When MgGe3O7 in C2 is calculated with SCAN, the calculated minimum direct energy gap is 3.669 eV.

When WSSe (alloy, P63/mmc) is measured, the optical gap is 1.77 eV (1 layer, micro-photoluminescence peak). When WSSe in P3m1 is calculated with HSE06@PBE, the calculated minimum direct energy gap is 1.528 eV.